First-principles data

* Se (P3121), -2% biaxial strain in the (0001) plane: vdW-DF2 calculated Eg 0.5 eV [experimental value: unstrained Se (P3121): band gap = 1.86 eV]
* Hf1 N5 Ti2 Zr2 (R3m, rhombohedral), +1.5% biaxial strain in the (0001) plane, other dimensions held: PBEsol (remark: doubtful) strain energy Es 9.181 meV/atom
* Cu1 S2 Zn1 (C2/m, monoclinic): PET-OMat-S (machine-learned potential) (remark: without LO-TO splitting) highest-frequency Γ mode without LO–TO splitting 319 1/cm
* C1 N1 Ti1 V1 (R3m, rhombohedral), on the lattice of TiNbCN: PBE calculated Eg 0.0 eV
* 4H-ZnS (P63mc): PBE+D3(BJ) calculated Eg 2.0 eV [experimental value: band gap = 3.85 eV (4H)]
* magnesite (MgCO3) (R-3c, rhombohedral), -1.5% biaxial strain in the (11-20) plane: MACE-MPA-0 (machine-learned potential) atomic volume 9 A^3/atom [experimental value: unstrained MgCO3 (R-3c): volume = 9.31 Å³/atom (diffraction)]
* Ge2 Ni3 Pt1 Si2 (Amm2, orthorhombic): MACE-MPA-0 (machine-learned potential) atomic volume 13 A^3/atom
* Ge1 O4 Si1 (P21212, orthorhombic), -1.2% biaxial strain in the (100) plane: PBEsol softest optical mode frequency at q = 0 (negative if unstable) 235.6 1/cm, ⟨ε∞⟩ 3.920, directionally averaged long-wavelength refractive index 1.980
* AuAg (P-6m2): LAK (remark: doubtful: it includes the strain energy of another functional's geometry) energy per atom referenced to the CuPt-type structure 4.48 meV/atom
* Au1 I4 Li1 (P21/c, monoclinic), +1.5% biaxial strain in the (001) plane, other dimensions held: PBE+D3(BJ) (remark: doubtful) orientationally averaged effective hole mass (harmonic average) 1.083 m₀
* Bi1 Li4 O12 Ta1 V2 (R3, rhombohedral), +0.8% biaxial strain in the (0001) plane: optB86b-vdW+U (remark: doubtful: it includes the strain energy of another functional's geometry) strain energy Es 0.222 meV/atom
* ScBa2BiO6 (P4/mmm): SevenNet-0 (machine-learned potential) VRH shear modulus G 67.77 GPa, Young's modulus (Voigt–Reuss–Hill average) 168.3 GPa, Poisson's ratio from the Hill-averaged bulk and shear moduli 0.241, vL (polycrystal) 5.459 km/s, aggregate shear-wave velocity VS 3.187 km/s, ΘD (elastic) 421.7 K
* MgSiO3 ilmenite, +1% uniaxial strain along [0001]: PBEsol (remark: without LO-TO splitting) highest-frequency Γ mode without LO–TO splitting 766 1/cm [experimental value: unstrained MgSiO3 (R-3): highest zone-centre phonon = 802 cm⁻¹ (powder, 293 K, Raman spectroscopy)]
* Cd4ZnS2Te3 (R3m): PBE formation enthalpy -0.5 eV/atom
* Cd1 Hg1 Se1 Te1 (Pmm2, orthorhombic), +1.8% shear strain between [001] and [010]: r2SCAN strain energy Es 0.614 meV/atom, shear stress 0.346 GPa
* TiPtSi (F-43m), -1% uniaxial strain along [001]: PBE atomic volume 17 A^3/atom